{"compound": "TlPbSbBr6", "space_group": "P312", "method": "HSE06", "calculated smallest valence-to-conduction band gap at the same k-point [eV]": 2.948}
{"compound": "Ba2BiNbO6", "space_group": "P-1", "method": "HSE06", "calculated smallest valence-to-conduction band gap at the same k-point [eV]": 3.115, "experiment": "Ba2BiNbO6 (double perovskite, R-3): smallest direct gap 3.24 eV (film, UV-vis transmission and reflection)"}
{"compound": "SrGeF", "space_group": "R-3m", "method": "DSH", "calculated smallest valence-to-conduction band gap at the same k-point [eV]": 1.211}
{"compound": "Xe (xenon)", "space_group": "P63/mmc", "system": "-1.2% equibiaxial strain in (0001)", "method": "rVV10", "calculated smallest valence-to-conduction band gap at the same k-point [eV]": 5.731, "experiment": "unstrained Xe (solid, Fm-3m): band gap 9.3 eV (55 K)"}
{"compound": "La2TaNbO8", "space_group": "P2", "system": "+1.5% [100]/[010] shear strain", "method": "HSE06", "calculated smallest valence-to-conduction band gap at the same k-point [eV]": 5.378, "m_h* (harmonic average over directions) [m0]": 1.784, "E_strain [meV per atom]": 0.558, "τ [GPa]": 0.865}
{"compound": "MgBeZn4S6", "space_group": "Cm", "system": "+2% uniaxial strain along [100]", "method": "evGW0@r2SCAN", "calculated smallest valence-to-conduction band gap at the same k-point [eV]": 4.359}
{"compound": "C9H5N", "space_group": "P-1", "method": "HSE06+D3(BJ)", "calculated smallest valence-to-conduction band gap at the same k-point [eV]": 3.905}
{"compound": "4H-tin disulfide", "space_group": "P63mc", "system": "uniaxial ε_[11-20] = +2%, ε_⊥ = 0", "method": "DD-r2SCANH", "calculated smallest valence-to-conduction band gap at the same k-point [eV]": 2.781, "median ħω of optical transitions [eV]": 6.852, "experiment": "unstrained SnS2 (P-3m1): smallest direct gap 2.88 eV (optical measurement)"}
{"compound": "HfTiMo2O10", "space_group": "P-1", "system": "+1.6% uniaxial strain along [001]", "method": "RS-DDH", "calculated smallest valence-to-conduction band gap at the same k-point [eV]": 4.358}
{"compound": "C4H5N3O5", "space_group": "P-1", "method": "HSE06+D3(BJ)", "calculated smallest valence-to-conduction band gap at the same k-point [eV]": 3.899}
{"compound": "C5H8Te3", "space_group": "C2/c", "system": "under 4 GPa pressure", "method": "HISS+SOC", "calculated smallest valence-to-conduction band gap at the same k-point [eV]": 1.013}
{"compound": "In2GaAlN4", "space_group": "P3m1", "method": "GW (G0W0@PBE)", "calculated smallest valence-to-conduction band gap at the same k-point [eV]": 1.036}
{"compound": "SnNb2O6", "space_group": "C2/c", "system": "-3.6% uniaxial strain along [100]", "method": "BEEF-vdW", "calculated smallest valence-to-conduction band gap at the same k-point [eV]": 1.819}
{"compound": "Cu2CdSnSeTe3", "space_group": "Cm", "system": "-3% uniaxial strain along [100], other dimensions held", "method": "HSE06", "calculated smallest valence-to-conduction band gap at the same k-point [eV]": 0.614}
{"compound": "N (nitrogen)", "space_group": "P21", "system": "under 3 GPa pressure", "method": "B1WC", "calculated smallest valence-to-conduction band gap at the same k-point [eV]": 8.552, "experiment": "N2 (Pa-3): optical gap 8.5 eV (film, 6 K, VUV absorption)"}
{"compound": "B6As5Sb", "space_group": "Pm", "system": "-3% biaxial (100) strain at constant perpendicular cell length", "method": "HSE06", "calculated smallest valence-to-conduction band gap at the same k-point [eV]": 1.560, "m_h* (harmonic average over directions) [m0]": 0.238, "E_strain [meV per atom]": 31.98, "direction-averaged in-plane stress σ_ip (positive for tension) [GPa]": -12.68}
{"compound": "Sr2UZnO6", "space_group": "Fm-3m", "method": "HSE06", "calculated smallest valence-to-conduction band gap at the same k-point [eV]": 3.707}
{"compound": "SrWO4 (strontium tungstate)", "space_group": "P2/c", "system": "+3% axial strain in the [001] direction", "method": "r2SCAN", "calculated smallest valence-to-conduction band gap at the same k-point [eV]": 3.699}
{"compound": "MgZn4Se2Te3", "space_group": "R3m", "method": "SG4", "calculated smallest valence-to-conduction band gap at the same k-point [eV]": 0.614}
{"compound": "C2H10N2OS3W", "space_group": "P21/c", "method": "LDA", "calculated smallest valence-to-conduction band gap at the same k-point [eV]": 2.537}
{"compound": "Y4PdPtN4", "space_group": "Cmmm", "system": "with the lattice vectors of La4PdPtN4", "method": "TASK", "calculated smallest valence-to-conduction band gap at the same k-point [eV]": 0.164}
{"compound": "MgCuGaTe3", "space_group": "Cm", "system": "with the lattice vectors of MgCuInTe3", "method": "rSCAN", "calculated smallest valence-to-conduction band gap at the same k-point [eV]": 0.425}
{"compound": "PF3 (phosphorus trifluoride)", "space_group": "Ama2", "method": "evGW0@PBEsol", "calculated smallest valence-to-conduction band gap at the same k-point [eV]": 10.68, "median ħω of optical transitions [eV]": 17.54}
{"compound": "In2AlN3", "space_group": "P3m1", "system": "+0.5% axial strain in the [0001] direction", "method": "HSE06@PBE", "calculated smallest valence-to-conduction band gap at the same k-point [eV]": 1.277}